Simulation summary

crystal; symmetry; system; theory; remark; result; measured
CuCo5S8; F-43m; -; PBEsol; -; V/N 14.1 A^3/atom; -
wurtzite CdSe; P63mc; -; PBE+D3(BJ); -; elastic stiffness c44 11.37 GPa; C44 = 13.4 GPa (hexagonal, single crystal, 298 K)
ordered Ga0.5Al0.5Sb; P-4m2; under biaxial strain of -3% in the (001) plane, other dimensions fixed; PBE; without LO-TO splitting; ω_max(Γ) 339 cm^-1; -
zinc-blende gallium bismuthide; F-43m; -; SevenNet-0 (machine-learned potential); -; "Hill-averaged shear modulus GH 8.26 GPa; E_Hill 22.66 GPa; elastic stiffness c11 38.64 GPa; elastic stiffness c12 24.63 GPa; elastic stiffness c44 9.23 GPa; ν (Hill average) 0.371"; -
AlBiTiScO6; R3; (0001)-plane biaxial strain: +1.6%; LDA; -; magnetization M 0.00 Bohr magnetons per atom; -
Co3Ge2; P-6m2; uniaxial strain ∥ [0001]: -0.75%; optB88-vdW; -; magnetization M 0.36 Bohr magnetons per atom; -
cinnabar mercury telluride; -; -; PBEsol; without LO-TO splitting; ω_max(Γ) 166 cm^-1; HgTe (zinc blende, F-43m): highest zone-centre phonon = 116 cm⁻¹ (film, 1.5 K, resonant Raman scattering)
NbW2CN2; P-6m2; +2.4% uniaxial strain along [0001]; PET-OMAD-S (machine-learned potential); -; V/N 10.5 A^3/atom; -
ordered Hf0.5Zr0.5Se2; P-4m2; -; GW (G0W0 from LDA); -; calculated band-gap energy 0.54 eV; -
GeO2; P3221; at 9 GPa; PBE; -; calculated minimum direct band gap 3.448 eV; GeO2 (hexagonal, quartz type, P3121) at ambient pressure: band gap = 6.6 eV
ordered In0.5GaAl0.5Se3; R3; (0001)-plane biaxial strain: +0.8%; PBEsol; -; V/N 22.3 A^3/atom; -
SrCa3S; Pm-3m; -; WC; doubtful: it includes the strain energy of another functional's geometry; formation energy from the elements -0.72 eV per atom; -